Computed values

zinc metavanadate (ZnV2O6) [C2], biaxially strained by -0.75% in the (100) plane
functional: HSE06
calculated E_gap: 4.11 eV
measured: unstrained ZnV2O6 (C2/m): band gap = 2.09 eV (powder, diffuse reflectance)

MgBeSn2As4 [I-4]
functional: PBEsol
hole conductivity effective mass (directional harmonic mean): 0.120 m0
Hill shear modulus: 29.21 GPa
Hill Young's modulus EH: 75.13 GPa
elastic stiffness c11: 81.34 GPa
elastic stiffness c12: 46.51 GPa

AgCd2GaTe4 [I-42m], biaxially strained by -0.5% in the (001) plane
functional: HSE06
calculated E_gap: 1.36 eV

AgZnVS4 [I-4]
functional: PBEsol
Hill shear modulus: 12.50 GPa
Hill Young's modulus EH: 33.21 GPa
elastic stiffness c11: 43.13 GPa
elastic stiffness c12: 19.82 GPa
elastic stiffness c13: 28.65 GPa
elastic stiffness c33: 57.61 GPa

Ti2PtNiGe2 [R3m], under uniaxial strain of +2% in the [0001] direction, other dimensions fixed
functional: DD-r2SCANH
calculated direct gap Eg,dir: 1.521 eV

KGeO6I [P312], uniaxial strain ∥ [1-100]: +2.4%
functional: r2SCAN
remark: without LO-TO splitting
maximum zone-center phonon frequency (no LO-TO splitting): 717 1/cm

Pt3Au [P-6m2]
functional: PET-OMat-S (machine-learned potential)
formation energy: 0.04 eV/atom

NaNCO [R3m], external pressure of 2.5 GPa
functional: GW (G₀W₀@PBE)
calculated direct gap Eg,dir: 7.984 eV

KTlSSe [I2_12_12_1]
functional: MACE-MPA-0 (machine-learned potential)
mean atomic volume: 34.2 Å3/atom

MgBeZn2S4 [R3m]
functional: LMBJ
calculated direct gap Eg,dir: 4.170 eV

SrYGa4 [F-43m]
functional: SevenNet-l3i5 (machine-learned potential)
Hill shear modulus: 16.22 GPa
Hill Young's modulus EH: 44.51 GPa
elastic stiffness c11: 79.21 GPa
elastic stiffness c12: 47.52 GPa
elastic stiffness c44: 16.47 GPa
largest normal-mode wavenumber at the simulation cell's Brillouin-zone center: 190.6 1/cm

GaSb3SeTe5 [Pm]
functional: PET-OMat-S+D3(BJ) (machine-learned potential)
formation energy: -0.17 eV/atom

TiPt2Al [Fm-3m]
functional: PBEsol
remark: without LO-TO splitting
maximum zone-center phonon frequency (no LO-TO splitting): 269 1/cm

Na3LiCl3Br [P4/mmm]
functional: PBEsol
mean atomic volume: 21.8 Å3/atom

Cu2MgTiS2Se2 [Fmm2]
functional: r2SCANh
mean atomic volume: 21.1 Å3/atom

W2Mo2Te3S3Se2 [Pm]
functional: LDA
remark: doubtful: it includes the strain energy of another functional's geometry
excess enthalpy over a mechanical mixture of R3m WMoS3Se and R3m WMoTe3Se: -8.383 meV/atom

Ga4C2SSe [I-4]
functional: vdW-DF2
calculated E_gap: 1.69 eV

t-lanthanum niobate
functional: evGW@r2SCAN
calculated E_gap: 7.03 eV
measured: LaNbO4 (monoclinic fergusonite, C2/c): band gap = 4.35 eV (powder, UV-vis diffuse reflectance)

Cs2BaMnBr6 [P-3m1]
functional: HSE06
mean atomic volume: 43.3 Å3/atom

zinc telluride (ZnTe) [R3m]
functional: r2SCAN
remark: without LO-TO splitting
maximum zone-center phonon frequency (no LO-TO splitting): 188 1/cm
measured: ZnTe (zinc blende, F-43m): highest zone-centre phonon = 177 cm⁻¹ (single crystal, 300 K, off-resonance Raman)

Ga6AlAsSb6 [Imm2], uniaxial strain ∥ [100]: -1%
functional: PBEsol
strain energy per atom: 0.754 meV/atom
uniaxial stress (tension positive): -0.877 GPa

Ti2CO [P-3m1]
functional: SevenNet-0 (machine-learned potential)
bulk modulus B: 205 GPa

Sc2CuRh3Si4 [C222]
functional: HSE06
mean atomic volume: 15.1 Å3/atom

Cu2Ni2AsP [P4mm]
functional: r2SCAN
mean atomic volume: 12.7 Å3/atom

TiRh7 [Fm-3m], biaxially strained by +3% in the (001) plane
functional: r2SCAN
mean atomic volume: 14.2 Å3/atom

Na2LiSb [F-43m]
functional: evGW0@r2SCAN
calculated E_gap: 1.71 eV

HfGe [Cmcm]
functional: r2SCAN+SOC
density of electronic states g(E) within roughly 0.2 eV on either side of the Fermi level: 0.295 states/eV per atom

InSeI [C2/m]
functional: DD-r2SCANH
calculated E_gap: 2.89 eV

MgNb2O6 [C2/m], on the lattice of MgV2O6
functional: HSE06
average distance from each atom to its closest neighbor: 1.825 angstrom
average Nb-site bond length (5 nearest neighbors): 1.920 angstrom

CsAlTe2 [C2/c]
functional: r2SCAN+D3(BJ)
static dielectric constant κ: 7.6

Ti2SiN [R-3m]
functional: LDA
remark: without LO-TO splitting
maximum zone-center phonon frequency (no LO-TO splitting): 642 1/cm

CaCuAl [P4/nmm]
functional: PET-MAD-S 1.6 (machine-learned potential)
Hill shear modulus: 28.96 GPa
Hill Young's modulus EH: 71.87 GPa
elastic stiffness c11: 101.1 GPa
elastic stiffness c12: 17.77 GPa
elastic stiffness c13: 35.00 GPa
elastic stiffness c33: 51.24 GPa